Computed values

Q: What does PBE+D3 give for 3C-GaP(110) surface (11.5 Å thick layer) (remark: doubtful: it includes the strain energy of another functional's geometry)?
A: The E_surf is 0.96 J/m^2.
When it is measured, the surface energy is 1.9 J/m² (zinc-blende, (110) face).

Q: What does GGA-PBEsol give for SnSi2Ge3 [Imm2] (remark: doubtful: it includes the strain energy of another functional's geometry)?
A: The E_form is 0.05 eV per atom.

Task: estimate the PBE+D3(BJ) result for SnGe [F-43m].
Answer: density of states N(E) averaged over approximately E_F ± 0.4 eV 0.053 states/eV per atom

Task: estimate the GGA-PBE result for ZnGeO3 ilmenite.
Answer: theoretical largest eigenvalue gap in the neighborhood of the Fermi level 2.116 eV and theoretical energy of the lowest unoccupied state relative to the highest occupied state 2.116 eV

Task: estimate the GGA-PBEsol result for a tin-on-indium substitution in Y2ScInN4 [I-4m2] (sublattice concentration 1/4).
Answer: lattice parameter a 4.741 angstrom, c-axis length 9.370 angstrom, average bond length at the dopant site (6 nearest neighbors) 2.321 angstrom and lattice volume change on a per-atom basis -0.025 %

Q: What does WC give for a film, in (001) orientation, of ordered NiGe0.5Si0.5 (film thickness ~12 Å, plane indexed on the ordered lattice, Ti replacing the outermost Ge atoms)?
A: The density of states N(E) averaged over approximately E_F ± 0.2 eV is 0.659 states/eV per atom.

Q: What does GGA-PBEsol give for a palladium-on-platinum substitution in CoPtSi2 [Pmn21] (sublattice concentration 1/8)?
A: The density of states N(E) averaged over approximately E_F ± 0.4 eV is 0.262 states/eV per atom.

Task: estimate the GGA-PBE result for the (100) surface of LaGeSn [I-4m2] (6.5 Å film).
Answer: electron work function 3.16 eV

Task: estimate the PBE+D3(BJ) result for a freestanding sheet of YCl [R-3m] (1 monolayer).
Answer: electron work function 4.77 eV

Q: What does GGA-PBE give for ordered Sc0.25Al0.75N [Pm-3m]?
A: The E_form is -1.23 eV per atom.

Q: What does vdW-DF give for HfNiSi2(100) surface [Pmn21] (7.7 Å thick layer)?
A: The density of states N(E) averaged over approximately E_F ± 0.2 eV is 0.374 states/eV per atom.

Q: What does rSCAN give for CsNiCl3 [P63/mmc]?
A: The maximum local spin moment is 1.570 μB.
As measured, CsNiCl3 (P63/mmc) has an ordered moment of 1.1 μB (for Ni, neutron diffraction).